Simulation summary

Calculations on GaHfSi in Cmcm with DFT-r2SCAN yield a ΔEf of -0.53 eV per atom.
Calculations on HfSeS in R3̄m with DFT-r2SCAN yield a volume per atom of 25.6 A^3/atom.
Calculations on VOF in P2₁/c with DFT-PBE yield a net magnetization of 0.67 Bohr magnetons per atom.
Calculations on BeFe₂Si in P4/nmm with DFT-r2SCAN yield a volume per atom of 10.0 A^3/atom.
Calculations on Co₃O₅B in P2/m with r2SCAN+U yield a volume per atom of 9.2 A^3/atom. In experiments on Co3O5B (Pbam), the volume is 9.47 Å³/atom (diffraction).
Calculations on HgRb₂F₄ in P4/mmm with DFT-HSE06 yield a theoretical E_gap of 3.91 eV.
Calculations on Fe₄K₃S₆ in C2/m with DFT-r2SCAN yield a net magnetization of 0.00 Bohr magnetons per atom.
With DFT-PBE, we obtain for Al₂Ta₃ in P4/mbm (NM calculation) a ΔEf of -0.22 eV per atom.
With DFT-r2SCAN, we obtain for BeClF in Pna2₁ a crystal density of 2.05 g/cm^3, an energy relative to the most stable decomposition products of 26 meV/atom and a cohesive energy of 4.54 eV per atom.
With DFT-PBE, we obtain for Pt₃Pd in I4/mmm a net magnetization of 0.00 Bohr magnetons per atom.
Calculations on MnTaP in P6̄2m with DFT-r2SCAN yield a volume per atom of 13.3 A^3/atom.
Calculations on CsBiP2O7 in Cm with DD-r2SCANH with spin-orbit coupling yield a theoretical E_gap of 6.67 eV.
Calculations on ZrMgAs₂ in R3̄m with the RPA on formation and cohesion (on PBEsol's orbitals) (remark: from hcp Zr and grey As) yield a random-phase-approximation (RPA) formation energy of -0.90 eV per atom.
With DFT-r2SCAN, we obtain for K3Au4 in R-3m a crystal density of 7.27 g/cm^3, an energy relative to the most stable decomposition products of 21 meV/atom, a cohesive energy of 2.66 eV per atom and a N(EF) of 0.27 per eV per atom.
Calculations on ZnMg₃Se₄ in P4̄3m with DFT-HSE06 yield a theoretical Eg^dir of 3.25 eV.
With r2SCAN+D4, we obtain for TaAuCl₇ in C2 (NM calculation) a volume per atom of 28.7 A^3/atom.